Calculated properties

ScSnF5·H2O (space group Cm) / r²SCAN+rVV10 / volume: 13.8 Å³ per atom
SrNdAlGeO6 (space group R3) / HSE06 hybrid DFT (remark: 4f levels left out) / calculated band gap: 5.51 eV
BaIr2GaAl (space group P4/nmm) / r²SCAN+rVV10 / formation energy: -0.69 eV per atom
CuBe2AlS4 (space group I-4) / r2SCAN meta-GGA / volume: 16.3 Å³ per atom
3R-molybdenum diselenide / r²SCAN+rVV10 / bulk modulus: 50 GPa [experiment: MoSe2 (2H, P63/mmc): bulk modulus = 45.7 GPa (high-pressure X-ray diffraction)]
NaLi₂Sb (space group Fm-3m) / evGW0 / calculated band gap: 1.88 eV
LiGdH2O (space group Pnma), (010) surface / r2SCAN meta-GGA / surface energy: 0.89 J/m²
Mg9NiAu6 (space group Pm-3m) / r2SCAN meta-GGA / formation energy: -0.48 eV per atom